Q: What does r2SCAN give for Ni substituting for Co in WRh2Co (Amm2) (1 in 8)?
A: The density of states within about 0.4 eV of the Fermi level is 0.577 states/eV per atom, the spin polarisation near the Fermi level is -2.18 %, the net spin moment of the cell is 9.614 μB and the largest spin moment on one atom is 1.578 μB.

Q: What does r2SCAN give for fct FePt?
A: The density of states within about 0.4 eV of the Fermi level is 0.608 states/eV per atom, the spin polarisation near the Fermi level is -54.94 % and the largest spin moment on one atom is 3.281 μB.
Experiment gives it an ordered moment of 2.8 μB (for Fe, by neutron diffraction, on a bulk sample).

Q: What does PBEsol give for Ge substituting for Sn in Pd5SnSe (P4/mmm) (1 in 4)?
A: The density of states within about 0.4 eV of the Fermi level is 0.588 states/eV per atom.

Task: estimate the HSE06 result for Ag_In in LaPtPdIn (R3m, No. 160) (1 in 8).
Answer: density of states within about 0.4 eV of the Fermi level 0.398 states/eV per atom

Q: What does r2SCAN give for Ta_Fe (q = 0) in TaFe₄In (F4̄3m, No. 216) (24-atom cell)?
A: The density of states within about 0.4 eV of the Fermi level is 0.610 states/eV per atom, the spin polarisation near the Fermi level is -10.19 %, the net spin moment of the cell is 29.17 μB and the largest spin moment on one atom is 2.474 μB.

Task: estimate the HSE06 result for Y₇LuAsP₃Te₄ (Cm, No. 8) (close pair).
Answer: density of states within about 0.4 eV of the Fermi level 0.305 states/eV per atom

Task: estimate the AM05 result for B2 CoAl.
Answer: density of states within about 0.4 eV of the Fermi level 0.480 states/eV per atom

Q: What does r2SCAN give for Ge_C (site 3 of 3) in Zr₈C₄O₃ (C2/m, No. 12) (1 in 8)?
A: The density of states within about 0.4 eV of the Fermi level is 0.342 states/eV per atom.

Task: estimate the PBEsol result for Br_O in rutile VO₂ (P4₂/mnm, No. 136) (1 in 16).
Answer: density of states within about 0.4 eV of the Fermi level 0.526 states/eV per atom, spin polarisation near the Fermi level 59.71 %, net spin moment of the cell 6.995 μB and largest spin moment on one atom 1.140 μB

Q: What does rVV10 give for S_Sn (q = 0) in VSnS₃Te (P3m1, No. 156) (24-atom cell)?
A: The density of states within about 0.4 eV of the Fermi level is 0.480 states/eV per atom, the spin polarisation near the Fermi level is 68.51 %, the net spin moment of the cell is 4.597 μB and the largest spin moment on one atom is 1.241 μB.

Q: What does rMS-RPBEl give for Va_In (q = 0) (12-fold site) in Sc₂IrPtIn₄ (Amm2, No. 38) (24-atom cell)?
A: The density of states within about 0.4 eV of the Fermi level is 0.510 states/eV per atom.

Task: estimate the HSE03 result for Fe₉Al₂Ga (P3̄m1, No. 164).
Answer: density of states within about 0.4 eV of the Fermi level 0.509 states/eV per atom, spin polarisation near the Fermi level -46.67 %, largest spin moment on one atom 3.028 μB and energy of mixing from Fe3Ga and Fe3Al in the Pm-3m structure 0.737 meV/atom

Q: What does LDA give for MgRh2Al (Fm-3m)?
A: The density of states within about 0.4 eV of the Fermi level is 0.313 states/eV per atom.

Q: What does HSE06 give for Ni₃CuAl₂ (P4/mmm, No. 123)?
A: The density of states within about 0.4 eV of the Fermi level is 0.303 states/eV per atom, the elastic constant C11 is 175.2 GPa, the elastic constant C12 is 196.7 GPa, the elastic constant C13 is 131.4 GPa, the elastic constant C33 is 251.8 GPa and the elastic constant C44 is 113.3 GPa.

Task: estimate the PBEsol result for RhCoZnAl (F-43m).
Answer: density of states within about 0.4 eV of the Fermi level 0.636 states/eV per atom

Task: estimate the r2SCAN result for Va_Ag (q = 0) in Ag₃Zn₃In (P6₃/m, No. 176) (28-atom cell).
Answer: density of states within about 0.4 eV of the Fermi level 0.256 states/eV per atom

Task: estimate the SOGGA11 result for Sn substituting for Ge (5-fold site) in URh2Ge2 (Cmme) (1 in 12) (remark: not the ground state).
Answer: density of states within about 0.4 eV of the Fermi level 1.621 states/eV per atom, spin polarisation near the Fermi level 59.26 %, net spin moment of the cell 10.91 μB and largest spin moment on one atom 1.938 μB

Task: estimate the HSE06 result for Sᵢ (q = 0) in Zr₃S (P1, No. 1) (32-atom cell).
Answer: density of states within about 0.4 eV of the Fermi level 0.566 states/eV per atom

Q: What does HSE06 give for Va_Hf (q = 0) in Co₆Hf₂ZrSi₆ (C2/m, No. 12) (30-atom cell)?
A: The density of states within about 0.4 eV of the Fermi level is 0.285 states/eV per atom.

Task: estimate the HSE06 result for LaGaAl (P6₃/mmc, No. 194).
Answer: density of states within about 0.4 eV of the Fermi level 0.450 states/eV per atom

Task: estimate the r2SCAN result for Va_Rh (q = 0) in NbRhSi (Pnma, No. 62) (24-atom cell).
Answer: density of states within about 0.4 eV of the Fermi level 0.449 states/eV per atom

Q: What does HSE06 give for Ti_Lu (8-fold site) in Lu₅Sn₃ (P6₃/mcm, No. 193) (10% Ti)?
A: The density of states within about 0.4 eV of the Fermi level is 0.354 states/eV per atom and the spin polarisation near the Fermi level is 18.79 %.

Q: What does LDA give for a neutral H interstitial in Zn13Al2 (R-3m) (30-atom cell)?
A: The density of states within about 0.4 eV of the Fermi level is 0.269 states/eV per atom.

Task: estimate the r2SCAN+rVV10 result for LaMn₃Ge₂ (P6₃/mmc, No. 194).
Answer: density of states within about 0.4 eV of the Fermi level 0.832 states/eV per atom, spin polarisation near the Fermi level -45.83 % and largest spin moment on one atom 3.758 μB